First-principles data

When Ba2FeNbO6 (No. 38) is calculated with r²SCAN, the net magnetic moment μ is 0.47 μB per atom. When Mg6S3SeTe2 (Pmm2) is calculated with HSE06@PBE, the calculated direct gap Eg,dir is 2.897 eV. When AuNiSe2 (No. 38) is calculated with PBE, the ΔHf is 0.22 eV/atom. When TaMoS3Se (No. 156) (biaxially strained by +0.5% in the (0001) plane) is calculated with optB88-vdW, the calculated E_gap is 0.00 eV. We ran HSE06@PBE on GaAlN2 (No. 156) and found that its calculated direct gap Eg,dir is 4.198 eV. We ran PBE on Nb3Ru2Al3 (Pmm2) and found that its electronic DOS in a window of about ±0.2 eV centered on the Fermi energy is 0.597 states/eV per atom. When Mg2ZnO3 (P-3m1) (+1.2% biaxial strain in the (0001) plane) is calculated with LDA, the effective mass of electrons is 0.32 m_0. We ran PET-OMAD-S (machine-learned potential) on InGaAlSb3 (No. 44) and found that its V/N is 30.7 Å³/atom. We ran PBE+U on AgNiSiO4 (P212121) and found that its V/N is 14.2 Å³/atom. When Cd3PAs (No. 187) is calculated with PW91, the electronic DOS in a window of about ±0.2 eV centered on the Fermi energy is 0.090 states/eV per atom. When a sheet of NiF2 is calculated with PBE, the net magnetic moment μ is 0.67 μB per atom. When a sheet of GeBiSbTe4 (uniaxial Δa/a0 = +3% at fixed transverse dimensions, with a the shortest lattice vector) is calculated with r²SCAN (remark: doubtful), the valence band maximum below the vacuum level is 5.31 eV. When PbSn (No. 221) is calculated with r²SCAN, the ΔHf is 0.16 eV/atom. We ran r²SCAN on HfTiNbN3 (No. 164) (uniaxially strained by -1.5% along [0001]) and found that its avg. transverse strain εT is 0.534 %. We ran PET-OMat-S (machine-learned potential) on Ni7Ge2Si2 (No. 156) (remark: without LO-TO splitting) and found that its top zone-centre optical mode is 384 cm-1. When Pb4SSeTe2 (No. 6) is calculated with r2SCAN+rVV10, the V/N is 31.9 Å³/atom. When SrI2 (No. 225) (+3% (001) biaxial strain, out-of-plane dimension fixed) is calculated with PBE, the directionally averaged hole effective mass (harmonic mean) is 0.652 m_0, the strain energy Es is 10.64 meV/atom and the mean in-plane normal stress in the tension-positive convention is 1.484 GPa. We ran PBE on HfZr2TiO8 (No. 35) and found that its a-axis length is 6.811 Å, its lattice parameter b is 6.822 Å, its unit-cell edge length c is 6.372 Å, its mass density is 6.022 g cm⁻³, its mean nearest-neighbor separation is 2.034 Å and its shortest Hf–neighbor distance in the first coordination shell is 2.082 Å. We ran PBE0 on Li5SbO (No. 216) and found that its calculated E_gap is 2.04 eV. When InAl2N3 (Cmc21) (-1% biaxial strain in the (001) plane) is calculated with PBE, the effective mass of electrons is 0.25 m_0. We ran LDA on NaH (No. 225) (uniaxially strained by -2.4% along [001]) and found that its effective mass of electrons is 0.45 m_0. When YScSb4 (No. 38) (-3.6% (100) biaxial strain, out-of-plane dimension fixed) is calculated with PBE, the electronic DOS in a window of about ±0.2 eV centered on the Fermi energy is 0.553 states/eV per atom. When FeOCl (No. 13) (uniaxially strained by -0.5% along [100]) is calculated with HSE03 (remark: doubtful: it includes the strain energy of another functional's geometry), the strain energy Es is -1.665 meV/atom. When Ba3Mg2HgB3O9F3 (No. 146) is calculated with PBE, the mass density is 4.826 g cm⁻³, the mean nearest-neighbor separation is 1.764 Å, the a-axis length is 9.047 Å, the unit-cell edge length c is 13.03 Å and the average Hg-site bond length (3 nearest neighbors) is 2.210 Å. When Ba2LaPaO6 (No. 225) is calculated with MACE-MPA-0 (machine-learned potential), the elastic tensor component C11 is 204.9 GPa, the elastic tensor component C12 is 66.40 GPa and the elastic tensor component C44 is -6.11 GPa. When CrSe3 (Ama2) is calculated with PBE+D3(BJ) (remark: doubtful), the electronic DOS in a window of about ±0.2 eV centered on the Fermi energy is 0.428 states/eV per atom. We ran PET-OMat-S (machine-learned potential) on LuTlSe2 (No. 166) and found that its ΔHf is -1.36 eV/atom. When L10 FePt (biaxially strained by +1% in the (001) plane) is calculated with LDA, the net magnetic moment μ is 1.56 μB per atom. Experimentally, unstrained FePt (P4/mmm) has a net moment of 1.7 μB/atom. We ran PBE on BaPbAl4Te8 (No. 89) (biaxially strained by -3% in the (001) plane) and found that its a-axis length is 8.211 Å, its unit-cell edge length c is 6.841 Å, its mass density is 5.305 g cm⁻³, its mean nearest-neighbor separation is 2.772 Å, its shortest Al–neighbor distance in the first coordination shell is 2.654 Å and its d_max from Al to its first coordination shell is 2.657 Å. We ran PBE on TaNb (No. 65) (strained +1.5% in shear between [010] and [001]) and found that its electronic DOS in a window of about ±0.2 eV centered on the Fermi energy is 1.437 states/eV per atom, its average Fermi velocity is 5.218 10⁵ m/s, its strain energy Es is 0.672 meV/atom and its shear stress component is 0.822 GPa. We ran HSEsol on Bi2Se3 (Pnma) (-1.5% biaxial strain in the (010) plane) and found that its calculated direct gap Eg,dir is 1.302 eV. As measured, unstrained Bi2Se3 (rhombohedral tetradymite, R-3m) has a band gap of 0.22 eV (10 K, luminescence). We ran RPBE on CdGeNAs (No. 156) and found that its V/N is 21.0 Å³/atom.